Simulation summary

Within hybrid DFT (HSE06), RbHgF3 (space group P4/mmm, #123) is found to have a volume of 18.2 Å³/atom. In the lab, RbHgF3 (Pm-3m) shows a volume of 17.86 Å³/atom (diffraction).
cubic double perovskite barium bismuth oxide was studied in r²SCANh, where its volume equals 16.6 Å³/atom. In experiments on it, the volume is 16.90 Å³/atom (diffraction).
Cs2CuSb (space group Cmcm, #63) was studied in DFT (r2SCAN), where its volume equals 40.6 Å³/atom.
LiCuSc2Se4 (space group R3m, #160) was studied in DFT (r2SCAN), where its volume equals 20.8 Å³/atom.
TaIrB (space group Pnma) was studied in DFT (PBE), where its volume equals 12.8 Å³/atom.
Within DFT (r2SCAN), Cu2VO4 (space group I41/amd, #141) (no spin) is found to have a volume of 11.2 Å³/atom.
YAuAl3 (space group I4mm) was studied in DFT (PBE), where its volume equals 19.7 Å³/atom.
CsAgCu2Se2 (space group P-31m, #162) was studied in DFT (PBE), where its volume equals 33.0 Å³/atom.